First-principles data

| Compound | Space group | System | Method | Remark | Result | experiment |
|---|---|---|---|---|---|---|
| rhombohedral Sc$_4$Au$_3$In | R$\bar{3}$m | - | LDA | - | D(E) averaged from about 0.2 eV below to about 0.2 eV above E$_F$ 0.849 states/eV per atom | - |
| cubic Ra$_2$YMoO$_6$ | Fm$\bar{3}$m | - | PBEsol+SOC | - | D(E) averaged from about 0.2 eV below to about 0.2 eV above E$_F$ 0.351 states/eV per atom | - |
| AuMgCu2 | P4/mmm | - | LAK | - | D(E) averaged from about 0.2 eV below to about 0.2 eV above E$_F$ 0.296 states/eV per atom; Fermi velocity averaged over the Fermi surface 10.57 10⁵ m/s | - |
| orthorhombic LaCaNiCu | Amm2 | - | SCAN | - | D(E) averaged from about 0.2 eV below to about 0.2 eV above E$_F$ 0.709 states/eV per atom | - |
| hexagonal triiron nitride (Fe$_3$N) | P6$_3$22 | - | OFR2 | - | D(E) averaged from about 0.2 eV below to about 0.2 eV above E$_F$ 0.700 states/eV per atom; degree of spin polarisation around E$_F$ -45.01 %; largest local magnetic moment (spin contribution) 2.082 μ_B | ordered moment = 2.2 μB (powder, for Fe, 4.2 K, time-of-flight neutron diffraction) |
| monoclinic Ta$_2$Al$_3$ | C2/m | on the lattice of V2Al3 | PBEsol | - | D(E) averaged from about 0.2 eV below to about 0.2 eV above E$_F$ 0.434 states/eV per atom; direction-averaged Drude plasma frequency 4.212 eV; ⟨ρλ⟩ (orientational average) 14.90 10⁻¹⁶ Ω m² | - |
| HfCr5Ga2 | P-4m2 | - | SOGGA | - | D(E) averaged from about 0.2 eV below to about 0.2 eV above E$_F$ 0.834 states/eV per atom | - |
| monoclinic AgIn$_4$Sb | C2/m | - | TM | - | D(E) averaged from about 0.2 eV below to about 0.2 eV above E$_F$ 0.459 states/eV per atom | - |
| monoclinic HfZr$_2$MoN$_4$ | P2/m | - | PBEsol | - | D(E) averaged from about 0.2 eV below to about 0.2 eV above E$_F$ 0.321 states/eV per atom | - |
| Ag7Pt | Fm-3m | on the lattice of Rh7Pt | LDA+SOC | - | D(E) averaged from about 0.2 eV below to about 0.2 eV above E$_F$ 0.233 states/eV per atom | - |
| orthorhombic WMoIrCo | Pmmm | +2.4% biaxial strain in the (001) plane, other dimensions held | r2SCAN | - | D(E) averaged from about 0.2 eV below to about 0.2 eV above E$_F$ 0.521 states/eV per atom; Fermi velocity averaged over the Fermi surface 6.009 10⁵ m/s; elastic strain energy 33.97 meV per atom; average in-plane normal stress (+ tensile, − compressive) 15.47 GPa | - |
| monoclinic La$_4$AsPCl$_4$ | C2/m | - | r2SCAN+D3(BJ) | - | D(E) averaged from about 0.2 eV below to about 0.2 eV above E$_F$ 0.343 states/eV per atom | - |
| tetragonal PtPd$_5$As | P4/mmm | - | HSE06 | - | D(E) averaged from about 0.2 eV below to about 0.2 eV above E$_F$ 0.413 states/eV per atom | - |
| cubic Mn$_3$Pb | Fm$\bar{3}$m | on the lattice of Mn3Ge | LDA | doubtful | D(E) averaged from about 0.2 eV below to about 0.2 eV above E$_F$ 0.822 states/eV per atom; Fermi velocity averaged over the Fermi surface 1.864 10⁵ m/s; degree of spin polarisation around E$_F$ 79.24 %; largest local magnetic moment (spin contribution) 2.605 μ_B | - |
| tetragonal YAg$_2$In$_4$ | P4/mmm | - | r2SCAN+rVV10 | - | D(E) averaged from about 0.2 eV below to about 0.2 eV above E$_F$ 0.388 states/eV per atom | - |
| BaPdZnAs2 | I-4m2 | - | HSE06 | - | D(E) averaged from about 0.2 eV below to about 0.2 eV above E$_F$ 0.436 states/eV per atom | - |